Calculated properties

Calculations on CsCl-type TiRu (110) (8.6 Å film) with r2SCAN+rVV10 (remark: doubtful: it includes the strain energy of another functional's geometry) yield a surface energy per unit area of 3.08 J m⁻².

With PBE+D3(BJ), we obtain for Hg substituting for Ga in InGaSe2 (space group P63mc) (under -1.5% of biaxial strain in the (0001) plane, 1 in 8) (remark: doubtful: the moment doesn't fit the electron count, so bands are partly filled on this k-mesh) a net spin magnetic moment per cell of 0.550 Bohr magnetons and a largest local magnetic moment (spin contribution) of 0.021 Bohr magnetons.

With DFT (LDA), we obtain for VPt3 (space group Pm-3m) (remark: doubtful: it includes the strain energy of another functional's geometry) a ΔEf of -0.40 eV atom⁻¹. When VPt3 (I4/mmm) is measured, the formation enthalpy is -110 kJ/mol (direct synthesis calorimetry at 1473 K).

With PET-OMAD-S (machine-learned potential), we obtain for the (010) surface of titanium molybdenum nitride Ti3MoN2 (space group Imm2) (8.3 Å film) a surface energy per unit area of 1.97 J m⁻².

Calculations on a sheet of ZrSe3 (space group P21/m) (2 layers) with PBE+D3(BJ) (remark: doubtful) yield a N(E) within ~0.2 eV of EF of 0.101 states/eV per atom.

With PBE+D3(BJ), we obtain for Al2SeS (space group P-6m2) a calculated max. energy gap near EF of 1.279 eV and a calculated E_gap (HOMO-LUMO) of 1.279 eV.

Calculations on the (101) surface of titanium vanadium silicide TiV4Si3 (space group I4/mcm) (10.6 Å film) with DFT (PBE) yield a work function Φ of 4.18 eV.

Calculations on SiGe (100) (space group Pmma) (9.8 Å film, hydrogen-capped) with DFT (PBEsol) yield an E_vac − E_CBM of 3.51 eV.

With DFT (LDA), we obtain for As2S3 (space group P-1) a calculated band gap of 1.40 eV. As measured, As2S3 (monoclinic alpha (orpiment), P21/c) has a band gap of 2.7 eV (optical absorption).

Calculations on a two-dimensional crystal of MoSeS (space group C2/m) (1 layer) with DFT (LDA) yield an ionization potential of 5.87 eV.

Calculations on Hf2SiGeO8 (space group Immm) with DFT (PBE) yield an aggregate compressional wave velocity VP of 7.053 km/s, a polycrystalline transverse sound velocity of 3.878 km/s and an elastic-constant Debye temperature TD of 582.4 K.

Calculations on TiMoW2Fe8 (space group P3m1) with PET-OMat-S (machine-learned potential) yield a ΔEf of -0.08 eV atom⁻¹.

With DFT (PBEsol), we obtain for the (11-20) surface of palladium nickel silicide PdNiSi4 (space group R-3m) (5.9 Å film) a surface energy per unit area of 1.28 J m⁻².

With revPBE, we obtain for the Ni-Pt compound NiPt (space group R-3m) a ΔEf of -0.07 eV atom⁻¹. In experiments on NiPt (P4/mmm), the formation enthalpy is -19 kJ/mol (298 K, calorimetry).

With DFT (PBEsol), we obtain for the manganese cobalt antimonide MnCoSb4 (space group P2/m) a net magnetization of 0.35 μ_B/atom.

With DFT (PBE), we obtain for Mg3Zn2O5 (space group C2/m) a smallest interatomic separation of 2.119 Å.